{"formula": "IrAg2CuAl4", "sg": "P3m1", "case": "+1.5% biaxial strain in the (0001) plane", "xc": "SCAN", "DOS near E_F (about ±0.2 eV) [states/eV per atom]": 0.227}
{"formula": "TiSrH₄", "sg": "R-3m", "case": "at 4 GPa", "xc": "HSE06", "remark": "without LO-TO splitting", "top zone-centre optical mode [cm⁻¹]": 1611}
{"formula": "Al₂CuO₄ spinel", "case": "-0.5% uniaxial strain along [111]", "xc": "MACE-MPA-0 (machine-learned potential)", "cell volume per atom [Å3/atom]": 9.7, "experiment": "unstrained Al2CuO4 (Fd-3m): volume = 9.40 Å³/atom (diffraction)"}
{"formula": "PbP", "sg": "R-3m", "xc": "MGGAC", "DOS near E_F (about ±0.2 eV) [states/eV per atom]": 0.179, "average Fermi velocity [10⁵ m/s]": 6.917}
{"formula": "Ru₃WZr₂Si₃", "sg": "Amm2", "xc": "MACE-MPA-0 (machine-learned potential)", "cell volume per atom [Å3/atom]": 15.3}
{"formula": "Cu₂La₂O₅", "sg": "Pbam", "case": "+0.8% biaxial strain in the (100) plane", "xc": "r²SCAN", "DOS near E_F (about ±0.4 eV) [states/eV per atom]": 0.237, "E(ε) − E(0) [meV per atom]": 0.928, "average in-plane stress (tensile positive) [GPa]": 1.531}
{"formula": "Pd₅S", "sg": "C2/m", "xc": "HSE06", "computed E_gap [eV]": 0.00}
{"formula": "MoCo5Pt6", "sg": "Immm", "case": "at 4 GPa", "xc": "SevenNet-l3i5 (machine-learned potential)", "cell volume per atom [Å3/atom]": 13.6}
{"formula": "Ni₉Mn₂Hf", "sg": "I4/mmm", "case": "I4/mmm order with 67% unlike pairs", "xc": "PBEsol", "ΔE vs. P4/mmm order [meV per atom]": 9.817, "VRH Poisson's ratio": 0.291, "longitudinal sound velocity v_l (polycrystalline) [km/s]": 5.796, "S-wave velocity of the polycrystalline material [km/s]": 3.145, "Debye temperature from elastic constants [K]": 465.0}
{"formula": "Al₃RuFe₂", "sg": "P4/mmm", "xc": "r²SCAN", "magnetization M [μB/atom]": 0.64}
{"formula": "ordered Hf₀.₅Zr₀.₅O₂", "sg": "P2₁/c", "xc": "MACE-MPA-0+D3(BJ) (machine-learned potential)", "cell volume per atom [Å3/atom]": 12.9}
{"formula": "SnAlRu₃Y", "sg": "P6/mmm", "xc": "HISS", "remark": "doubtful: it includes the strain energy of another functional's geometry", "ΔE vs. P-6m2 order [meV per atom]": -17.53}
{"formula": "CoV", "sg": "Pm-3m", "xc": "r²SCAN", "cell volume per atom [Å3/atom]": 12.0}
{"formula": "SnPbSeTe", "sg": "P3m1", "xc": "rVV10", "cell volume per atom [Å3/atom]": 37.7}
{"formula": "Ni₇Co₂MoW₂", "sg": "C2/m", "xc": "r²SCAN", "cell volume per atom [Å3/atom]": 11.5}
{"formula": "AgGdOSe", "sg": "P4/nmm", "xc": "r²SCAN", "computed E_gap [eV]": 1.43}
{"formula": "CaMgGe", "sg": "P-62m", "case": "+2.4% uniaxial strain along [0001]", "xc": "r²SCAN", "E(ε) − E(0) [meV per atom]": 3.758, "stress along the uniaxial loading direction (positive for tension) [GPa]": 2.126}
{"formula": "Ge₂H₄O₂SSe", "sg": "Pc", "case": "at 2 GPa", "xc": "RS-DDH", "computed E_g^dir [eV]": 4.410}
{"formula": "AuCa₂Ge₂", "sg": "C2/m", "xc": "PBEsol", "enthalpy of formation [eV per atom]": -0.73}
{"formula": "Ga₄Co₆OsMn", "sg": "I4/mmm", "xc": "r²SCAN", "remark": "doubtful", "magnetization M [μB/atom]": 0.04}
{"formula": "SmRbO₂", "sg": "R-3m", "case": "+0.75% uniaxial strain along [0001]", "xc": "PBEsol", "unit-cell edge length a [angstrom]": 3.553, "lattice parameter c [angstrom]": 19.42, "ρ [g cm⁻³]": 6.285, "average distance from each atom to its closest neighbor [angstrom]": 2.495, "minimum first-shell coordination distance d_min of Sm [angstrom]": 2.352, "largest Sm–ligand distance in the first coordination shell [angstrom]": 2.352, "experiment": "unstrained SmRbO2 (R-3m): a = 3.595, c = 19.55 Å (diffraction)"}
{"formula": "HgMnF₂", "sg": "C2/m", "case": "+3% biaxial strain in the (001) plane", "xc": "PBEsol+DMFT", "maximum dynamically screened moment of a d shell in the paramagnetic state [μB]": 4.927, "maximum short-time (τ = 0) d-shell moment [μB]": 4.934}
{"formula": "BeZnSi2As4", "sg": "C2", "xc": "PBEsol", "enthalpy of formation [eV per atom]": -0.18}
{"formula": "Ba2CoAuN", "sg": "P4/mmm", "xc": "PBEsol", "DOS near E_F (about ±0.2 eV) [states/eV per atom]": 0.456, "Hill shear modulus [GPa]": 31.82, "E_Hill [GPa]": 82.81, "elastic modulus C11 [GPa]": 116.0, "elastic modulus C12 [GPa]": 32.36, "elastic modulus C13 [GPa]": 27.25}
{"formula": "Al₄Co₃Ru", "sg": "P4/mmm", "xc": "PBEsol", "cell volume per atom [Å3/atom]": 11.8}
{"formula": "MoLaN₃", "sg": "P2₁/m", "xc": "r²SCAN", "computed E_g^dir [eV]": 1.650}
{"formula": "Ge₄RuP₄", "sg": "P1", "xc": "HSE06", "enthalpy of formation [eV per atom]": -0.31}
{"formula": "Al₃Ga₂BAs₆", "sg": "Cm", "case": "+2.4% biaxial strain in the (010) plane", "xc": "PBEsol", "orientationally averaged effective hole mass (harmonic average) [m_0]": 0.126, "E(ε) − E(0) [meV per atom]": 12.53, "average in-plane stress (tensile positive) [GPa]": 3.861}
{"formula": "BiMnO₃", "sg": "Pm-3m", "xc": "WC", "magnetization M [μB/atom]": 0.75, "experiment": "BiMnO3 (phase not stated): saturation moment per atom = 0.72 μB (bulk, low temperature, per perovskite unit cell)"}
{"formula": "C₆H₆N₄O₂", "sg": "P-1", "case": "at 6 GPa", "xc": "HSE06+D3", "cell volume per atom [Å3/atom]": 7.6, "experiment": "C6H6N4O2 (P-1) at ambient pressure: volume = 9.31 Å³/atom (153 K, diffraction)"}
{"formula": "ordered Hg₀.₅Cd₀.₅S₀.₇₅Te₀.₂₅", "sg": "Cm", "xc": "Stillinger-Weber (force field)", "lowest zone-center optical phonon frequency (negative if imaginary) [cm⁻¹]": 60.17}
{"formula": "ordered CaNiSi₀.₇₅Ge₀.₂₅", "sg": "R3", "case": "+4.5% biaxial strain in the (0001) plane", "xc": "r²SCAN", "unit-cell edge length a [angstrom]": 9.060, "lattice parameter c [angstrom]": 10.19, "ρ [g cm⁻³]": 3.797, "average distance from each atom to its closest neighbor [angstrom]": 2.468, "minimum first-shell coordination distance d_min of Ca [angstrom]": 2.829, "largest Ca–ligand distance in the first coordination shell [angstrom]": 3.898}